Al<sub>2</sub>GaAs<sub>3</sub>, (010) thin film, ~12 Å slab cut parallel to {110} of the cubic parent structure, with P occupying the outermost As sites
functional: MS2
ionization energy: 5.47 eV

InS (P63/mmc), sheet, 4 layers
functional: r2SCAN+D3(BJ)
calculated minimum direct band gap: 1.496 eV
experimental value: bulk InS (Pnnm): smallest direct gap 2.44 eV (single crystal, 300 K, optical measurements)

W<sub>4</sub>S<sub>3</sub>Se<sub>5</sub> (P3m1, no. 156), Cl substitutional on Se (Cl<sub>Se</sub>) (site 1 of 5), dopant: Cl, 6.67%
functional: DFT (LDA)
remark: doubtful
net spin magnetisation per cell: 0.001 μ_B
largest local spin magnetic moment μ<sub>spin</sub>: 0.000 μ_B

CoB(010) (Cmcm, no. 63), d<sub>slab</sub> = 3.6 Å
functional: DFT-PBEsol
E<sub>vac</sub> − E<sub>F</sub>: 5.15 eV

TiSiO4 (Pmn21), (010) surface, 9.0 Å film
functional: DFT-PBE
ionization energy: 7.57 eV

Ga<sub>4</sub>SbAs<sub>2</sub>P (P-42m, no. 111)
functional: DFT-PBE
cell volume per atom: 24.5 Å^3/atom

Al<sub>2</sub>TaTi (Pmmm, no. 47), Hf substitutional on Ta (Hf<sub>Ta</sub>), site fraction 1/8
functional: DFT-PBEsol
N(E) within ~0.4 eV of E<sub>F</sub>: 0.665 states/eV per atom

BiNaO<sub>2</sub>(001) (P2<sub>1</sub>/m, no. 11), d<sub>slab</sub> = 19.4 Å
functional: DFT-r2SCAN
remark: doubtful: the cells may differ in a second way, such as a distortion that only some of them made, so their differences needn't come from the stated change
surface energy γ: -0.55 J m⁻²